ScCu₂GaO₄ (P-3m1), under an applied pressure of 8 GPa by r2SCAN meta-GGA → a 3.033 Å, length of lattice vector c 11.38 Å, density ρ 5.597 g cm⁻³, average nearest-neighbour interatomic distance 1.871 Å, shortest center-to-vertex distance in the O coordination polyhedron 1.812 Å, longest center-to-vertex distance in the O coordination polyhedron 2.001 Å
SrMo2Si2C (P4/mmm) by r2SCAN meta-GGA → a 4.212 Å, length of lattice vector c 5.594 Å, density ρ 5.816 g cm⁻³, average nearest-neighbour interatomic distance 2.360 Å, shortest center-to-vertex distance in the Si coordination polyhedron 2.522 Å, longest center-to-vertex distance in the Si coordination polyhedron 2.607 Å
Mg2NbPd3 (P4/mmm) by r2SCAN meta-GGA → a 2.940 Å, length of lattice vector c 10.94 Å, density ρ 8.093 g cm⁻³, average nearest-neighbour interatomic distance 2.749 Å, Pd–neighbour distance averaged over the 12 closest atoms 2.824 Å
Mg₂La₂Pd (I4/mmm), biaxial ε_∥ = +1.5%, (001) plane by r2SCAN meta-GGA → a 3.709 Å, length of lattice vector c 20.23 Å, density ρ 5.168 g cm⁻³, average nearest-neighbour interatomic distance 3.130 Å, shortest center-to-vertex distance in the Pd coordination polyhedron 3.144 Å, longest center-to-vertex distance in the Pd coordination polyhedron 3.144 Å
B19 VPt (Pmma) by DFT (PBEsol) → a 4.353 Å, unit cell dimension b 2.669 Å, length of lattice vector c 4.745 Å, density ρ 14.82 g cm⁻³, average nearest-neighbour interatomic distance 2.651 Å [lab value: a = 4.42 Å (on the paper's own axes)]
GaO (Immm) by DFT (PBEsol) → a 3.277 Å, unit cell dimension b 3.975 Å, length of lattice vector c 8.237 Å, density ρ 5.306 g cm⁻³, average nearest-neighbour interatomic distance 1.952 Å
WPt₂Cu (Pmmm) by r2SCAN meta-GGA → a 2.752 Å, unit cell dimension b 3.867 Å, length of lattice vector c 5.420 Å, density ρ 18.35 g cm⁻³, average nearest-neighbour interatomic distance 2.707 Å
TaMoS₃Se (P3m1) by r2SCAN+D3(BJ) → a 3.278 Å, length of lattice vector c 12.46 Å, density ρ 6.473 g cm⁻³, average nearest-neighbour interatomic distance 2.455 Å
Ir₁₀CoNi (I4/mmm) by r2SCAN meta-GGA → a 3.832 Å, length of lattice vector c 22.39 Å, density ρ 20.60 g cm⁻³, average nearest-neighbour interatomic distance 2.654 Å
MgTlBiCl₆ (P312), biaxial ε_∥ = -2.4%, (11-20) plane by r2SCAN meta-GGA → a 6.752 Å, length of lattice vector c 6.777 Å, density ρ 3.942 g cm⁻³, average nearest-neighbour interatomic distance 2.611 Å, shortest center-to-vertex distance in the Bi coordination polyhedron 2.702 Å, longest center-to-vertex distance in the Bi coordination polyhedron 2.733 Å
GaAl₃Sb₄ (P-4m2) by r2SCAN meta-GGA → a 4.365 Å, length of lattice vector c 12.31 Å, density ρ 4.515 g cm⁻³, average nearest-neighbour interatomic distance 2.669 Å
Ru₄RhAl₅ (P4/m) by r2SCAN meta-GGA → a 6.673 Å, length of lattice vector c 2.973 Å, density ρ 8.053 g cm⁻³, average nearest-neighbour interatomic distance 2.577 Å
Ca3SiO (Imma) by r2SCAN meta-GGA → a 6.636 Å, unit cell dimension b 9.387 Å, length of lattice vector c 6.658 Å, density ρ 2.631 g cm⁻³, average nearest-neighbour interatomic distance 2.505 Å, shortest center-to-vertex distance in the Ca coordination polyhedron 2.356 Å [lab value: a = 6.67, b = 9.43, c = 6.67 Å (powder X-ray diffraction, on the paper's own axes)]
TiSi₃C₄ (P3m1) by r2SCAN meta-GGA → a 3.126 Å, length of lattice vector c 10.40 Å, density ρ 3.398 g cm⁻³, average nearest-neighbour interatomic distance 1.906 Å, shortest center-to-vertex distance in the C coordination polyhedron 1.879 Å, longest center-to-vertex distance in the C coordination polyhedron 2.077 Å
CdNSe3 (R-3) by r2SCAN+D3(BJ) → a 6.088 Å, length of lattice vector c 19.63 Å, density ρ 5.746 g cm⁻³, average nearest-neighbour interatomic distance 2.036 Å, average distance between each Se atom and its closest neighbour 1.860 Å
Cs₂CaMgI₂Br₄ (I4/mmm) by r2SCAN meta-GGA → a 7.853 Å, length of lattice vector c 12.07 Å, density ρ 4.031 g cm⁻³, average nearest-neighbour interatomic distance 3.000 Å